First-principles data

According to PET-OMAD-S (machine-learned potential), GaCu4Lu in Cmmm (remark: without LO-TO splitting) has a highest zone-center phonon frequency of 290 cm⁻¹. According to r2SCAN, GaInPSb in Pmm2 (constrained to the InGaAsSb lattice) has a mean distance to the nearest neighbour of 2.616 Å and a mean distance from the P site to its 4 nearest neighbours of 2.536 Å. At the r2SCAN level, TiMo2AlC2 in P63/mmc shows a resistivity from phonons at 300 K (in the basal plane) of 44.51 μΩ cm, a resistivity from phonons at 300 K (along c) of 102.1 μΩ cm, an electron-phonon coupling constant λ of 0.580 and an electrons' mean free path at 300 K of 3.170 nm. According to PBEsol, NiCuMo2 in Pmm2 has a density of states within about 0.2 eV of the Fermi level of 0.821 states/eV per atom, a mean Fermi velocity of 3.008 10⁵ m/s, a Drude plasma energy (mean over directions) of 4.790 eV and a resistivity times mean free path, ρλ (mean over directions) of 9.497 10⁻¹⁶ Ω m². At the PET-MAD-S 1.6 (machine-learned potential) level, AgCu3Au4Sc4 in I4mm shows a transverse speed of sound in a polycrystal of 2.037 km/s and an elastic Debye temperature of 263.2 K. According to MS2, NbRh3 in Pm-3m has a density of states within about 0.2 eV of the Fermi level of 0.465 states/eV per atom and a mean Fermi velocity of 5.747 10⁵ m/s. According to r2SCAN, TaNb3 in P2/m (on the lattice of TaMo3) has a mean distance to the nearest neighbour of 2.738 Å and a mean distance from the Nb site to its 8 nearest neighbours of 2.757 Å. According to CHGNet 0.3.0 (machine-learned potential), stannite SnMnCu2Se4 (under biaxial strain of +1% in the (001) plane) has a lowest optical phonon at the zone centre (negative if imaginary) of 26.74 cm⁻¹. At the HSEsol level, Ba2Sb in Fm-3m shows a lowest optical phonon at the zone centre (negative if imaginary) of 78.87 cm⁻¹. According to r2SCAN+D3(BJ), Cd3Hg3S4Se2 in P3m1 (remark: doubtful: the gap is so narrow that the bands may be crossed or inverted) has a calculated smallest direct gap of 0.140 eV. According to r2SCAN, Ga2In2PAs3 in Fmm2 has a highest zone-centre vibration of the computed cell of 326.9 cm⁻¹. According to PBEsol, Ca3SiO in Imma (under biaxial strain of +1% in the (001) plane) (remark: without LO-TO splitting) has a highest zone-center phonon frequency of 383 cm⁻¹. According to LDA, SnSTe in C2/m (under biaxial strain of +0.8% in the (100) plane) has a calculated band gap of 0.00 eV. According to SevenNet-0 (machine-learned potential), Al3PAsSb in Cm has an elastic Debye temperature of 321.5 K. According to SOGGA11, TiScS in P4/nmm has a density of states within about 0.2 eV of the Fermi level of 1.129 states/eV per atom and a largest spin moment on one atom of 0.000 μB. According to WC, h-ScN in P63/mmc has a calculated smallest direct gap of 1.090 eV. As measured, ScN (rock-salt, Fm-3m) has a smallest direct gap of 2.1 eV. At the PBEsol level, MoV2N in P4/nmm (remark: without LO-TO splitting) shows a highest zone-center phonon frequency of 551 cm⁻¹. At the LDA level, ordered AlAs0.8Sb0.2 in Imm2 shows a mean electron effective mass of 0.36 electron masses. At the r2SCAN level, delafossite AgInO2 in R-3m shows a volume of 14.8 Å³ per atom. Experiment gives AgInO2 (R-3m) a volume of 14.63 Å³/atom (diffraction). At the HSE06 level, Cr2Ti3 in R-3m (constrained to the Ti3Mo2 lattice) (remark: without LO-TO splitting) shows a highest zone-center phonon frequency of 291 cm⁻¹. At the TASK level, RbCdClBr2 in P21/m (+1.5% biaxial strain in the (001) plane) shows a calculated band gap of 4.91 eV. At the AM05 level, SrCo2In2 in I4/mmm shows a density of states within about 0.2 eV of the Fermi level of 0.856 states/eV per atom. According to optB86b-vdW, β-BaZn2As2 in I4/mmm has a calculated band gap of 0.00 eV. When it is measured, the band gap is 0.23 eV (tetragonal ThCr2Si2-type (beta), ceramic, four-probe dc conductivity). According to optB88-vdW, ordered Nb0.5Ta0.5W2 in Cmmm has a density of states within about 0.2 eV of the Fermi level of 0.398 states/eV per atom. According to TM, NiCoAs in P-62m has a volume of 11.7 Å³ per atom. At the PBEsol level, AlMo5 in Cmmm shows a resistivity at 300 K of 29.0 μΩ cm. According to PET-MAD-S 1.6 (machine-learned potential), InRu3Si2 in P4/mmm has a lowest optical phonon at the zone centre (negative if imaginary) of 52.25 cm⁻¹. According to optB88-vdW, SnPtS2Te2 in P2/m (-2.4% uniaxial strain along [100]) (remark: without LO-TO splitting) has a highest zone-center phonon frequency of 286 cm⁻¹. At the r2SCAN level, ZnBeSe2 in P3m1 (uniaxially strained by -1.5% along [0001]) shows a volume of 19.8 Å³ per atom. According to PET-OMat-S (machine-learned potential), Zn3Zr4Hf in P4/mmm has a volume of 19.8 Å³ per atom. At the r2SCAN+D3(BJ) level, ZrTi4S5Se5 in P3m1 shows a calculated band gap of 0.00 eV. At the LDA level, ZnSrBaSi in R3m shows a density of states within about 0.2 eV of the Fermi level of 0.519 states/eV per atom and a mean Fermi velocity of 2.790 10⁵ m/s.